Within DFT-PBE, Ti4CN3 in R-3m (under biaxial strain of -3% in the (0001) plane) is found to have a density of states N(E) averaged over approximately E_F ± 0.2 eV of 0.352 states/eV per atom, a strain energy per atom of 33.29 meV atom⁻¹ and a direction-averaged in-plane stress σ_ip (positive for tension) of -18.95 GPa.
Within mBJ, ordered CdS0.8Se0.2 in R3m (pressurized to 2 GPa) is found to have a computed E_g (direct) of 2.126 eV.
Ir2CoAl3 in C2/m (under uniaxial strain of +2.4% in the [010] direction) was studied in DFT-PBEsol (remark: doubtful), where its density of states N(E) averaged over approximately E_F ± 0.4 eV equals 0.340 states/eV per atom and its degree of spin polarisation around E_F equals 12.70 %.
NbWMo2S8 in Pmm2 (under biaxial strain of -3% in the (010) plane) was studied in r2SCAN+D3(BJ), where its distance from S to its farthest first-shell neighbor equals 2.431 Å and its (010) out-of-plane strain equals 1.001 %.
Within PBE+D3(BJ), Ti2Sn3S10 in C2/m (under uniaxial strain of +0.75% in the [010] direction) is found to have a lattice constant a of 21.49 Å, a b lattice parameter of 3.585 Å, a lattice constant c of 8.535 Å, a D_calc of 4.059 g/cm3, a ⟨d_NN⟩ of 2.473 Å and a shortest S–neighbor distance in the first coordination shell of 2.323 Å.
ScAlO3 (scandium orthoaluminate) in R3c (uniaxial strain ∥ [11-20]: +3.6%, transverse dimensions constant) was studied in MACE-MPA-0 (machine-learned potential), where its strain energy per atom equals 14.24 meV atom⁻¹ and its axial stress under uniaxial loading (tensile positive) equals 12.32 GPa.
Pb2SbCl in P4/mmm was studied in DFT-PBE (remark: doubtful), where its average Fermi velocity equals 6.295 10⁵ m/s.
Na3As (trisodium arsenide) in Fm-3m was studied in DFT (r2SCAN), where its lowest optical phonon frequency at Γ (imaginary shown as negative) equals 95.79 cm^-1.
ordered NaTa0.5Nb0.5O3 in Pmm2 (pressurized to 12 GPa) was studied in LAK, where its volume equals 12.0 Å³/atom.
Within MACE-MPA-0 (machine-learned potential), Ba2ZrTiO6 in P4mm is found to have a volume of 14.3 Å³/atom.
Within MACE-MPA-0 (machine-learned potential), Pd5CuSn2 in Pmm2 is found to have a lowest optical phonon frequency at Γ (imaginary shown as negative) of 57.66 cm^-1.
orthorhombic zinc silicon nitride (uniaxial strain ∥ [100]: +1.5%, transverse dimensions constant) was studied in optB88-vdW, where its electron band mass equals 0.32 mₑ.
Experiment gives unstrained CdF2 (Fm-3m) a = 5.388 Å (diffraction) and a density of 6.39 g/cm³. Within DFT-PBE, fluorite CdF2 in Fm-3m (+1.6% biaxial strain in the (111) plane) is found to have a lattice constant a of 5.512 Å, a D_calc of 5.971 g/cm3, a ⟨d_NN⟩ of 2.338 Å, a shortest F–neighbor distance in the first coordination shell of 2.338 Å, a distance from F to its farthest first-shell neighbor of 2.403 Å and a (111) out-of-plane strain of -2.112 %.
Within PW91, SnPbGe2 in P-4m2 (remark: doubtful) is found to have a density of states N(E) averaged over approximately E_F ± 0.2 eV of 0.131 states/eV per atom.
MoSSe in P-6m2 was studied in r2SCAN+rVV10, where its computed E_g (direct) equals 0.978 eV.
CsBrF in I4/mmm (-1.5% biaxial strain in the (001) plane) was studied in PET-OMAD-S (machine-learned potential), where its strain energy per atom equals 1.614 meV atom⁻¹ and its direction-averaged in-plane stress σ_ip (positive for tension) equals -0.583 GPa.
Within DFT (r2SCAN), B2NSb in C2/m (remark: doubtful) is found to have a density of states N(E) averaged over approximately E_F ± 0.2 eV of 0.077 states/eV per atom.
InGa3PAs3 in Pmm2 (-3% uniaxial strain along [010]) was studied in DFT-PBE, where its lattice constant a equals 4.107 Å, its b lattice parameter equals 7.951 Å, its lattice constant c equals 5.880 Å, its D_calc equals 5.014 g/cm3, its ⟨d_NN⟩ equals 2.444 Å and its shortest In–neighbor distance in the first coordination shell equals 2.560 Å.
Within DFT (r2SCAN), a nanosheet of WS2 (tungsten disulphide) (+4% in-plane biaxial strain) is found to have an electron affinity of 4.68 eV.
Within HSE06@PBE, a sheet of SnGeS2Se2 (-2% uniaxial strain along a shortest lattice vector) is found to have an electron affinity of 5.27 eV.
ordered Ge0.5Si0.5O2 in Cc (under biaxial strain of +2% in the (100) plane) was studied in revTPSS, where its electron band mass equals 0.56 mₑ.
NdOBr in Cmme (+1.5% uniaxial strain along [100], other dimensions held) was studied in PBE0, where its total magnetic moment per atom equals 0.00 μB per atom.
Within r2SCAN+D3(BJ), moncheite (platinum ditelluride) is found to have a density of states N(E) averaged over approximately E_F ± 0.2 eV of 0.393 states/eV per atom and an average Fermi velocity of 5.549 10⁵ m/s.
Within revPBE, NbFe6Ge6 in P6/mmm (no spin) (remark: doubtful) is found to have a density of states N(E) averaged over approximately E_F ± 0.4 eV of 1.474 states/eV per atom.